crystal & symmetry & system & theory & remark & calculated bandgap energy [eV] & observed \\
\hline
WSeTe & P63mc & - & PBE+D3(BJ) & - & 0.69 & - \\
Pb$_3$Se$_2$Te & P$\bar{6}$m2 & - & DFT (PBEsol) & - & 0.72 & - \\
YAl$_3$N$_4$ & Pm$\bar{3}$m & same cell size and shape as ScAl$_3$N$_4$ & DFT (PBE) & - & 1.75 & - \\
Al$_4$Se$_3$Te$_3$ & P2/m & - & PBE+rVV10L & - & 0.00 & - \\
HfSn$_3$O$_8$ & I$\bar{4}$2m & - & hybrid DFT (HSE06) & - & 3.28 & - \\
Sb$_2$SeTe$_2$ & - & 2D sheet & HSEsol & - & 0.90 & - \\
MoRe & P3m1 & under 4 GPa & TPSS & - & 0.00 & MoRe (phase not stated) at ambient pressure: band gap 0 eV (a metal, no gap) \\
TiNbSiGe & Pmm2 & - & RPBE & - & 0.00 & - \\
InGa$_2$AlAs$_4$ & Cm & same cell size and shape as InGa$_2$AlP$_4$ & HSE06@PBE & - & 1.76 & - \\
Zn$_3$InAlO$_6$ & R3m & - & HSE06+D3(BJ) & - & 3.10 & - \\
cubic zinc sulfide & - & - & HSE06@PBE & - & 3.39 & band gap 3.8 eV (zincblende, direct) \\
Ag5CdGe2 & Pmm2 & - & DFT (r2SCAN) & - & 0.00 & - \\
K$_2$SnCl$_6$ (potassium hexachlorostannate) & Fm$\bar{3}$m & - & SCAN & - & 2.73 & - \\
wurtzite AlAs & P63mc & - & DFT (PBE) & - & 1.68 & AlAs (F-43m): band gap 2.16 eV (298 K) \\
InAlO$_3$ & R32 & - & GW (G₀W₀@PBE) & - & 4.53 & - \\
Sc$_2$InN$_3$ & I4/mmm & +1.5% axial strain along [110] at fixed cross-section & DFT (r2SCAN) & - & 0.96 & - \\
CoAs$_2$ (cobalt diarsenide) & P2$_1$/c & [010]–[001] shear strain: +1.5% & r2SCANh & doubtful: the step to a band edge, which was taken from another method's bands, may not hold here & 0.62 & unstrained CoAs2 (P21/c): band gap 0.35 eV (thermal gap, approximate) \\
BP & P-6m2 & started as P-6m2 & DFT (LDA) & - & 0.49 & BP (F-43m): band gap 2.0 eV (300 K) \\
Ba2TiSnO6 & P4/mmm & - & GW (G₀W₀@PBE) & - & 2.91 & - \\
Ru$_2$Rh & C2/c & +1.2% uniaxial deformation along [001] & PW91 & - & 0.00 & - \\
OsRuB4 & Pmm2 & -1% biaxial strain in the (001) plane & DFT (r2SCAN) & - & 0.00 & - \\
VReS4 & - & nanosheet, uniaxially strained by +4.5% along a shortest lattice vector & hybrid DFT (HSE06) & - & 1.30 & - \\
GeSi$_7$ & P3m1 & - & HSEsol & - & 0.85 & - \\
GaN (gallium nitride) & - & 2D sheet & HSE06@PBE & - & 3.42 & - \\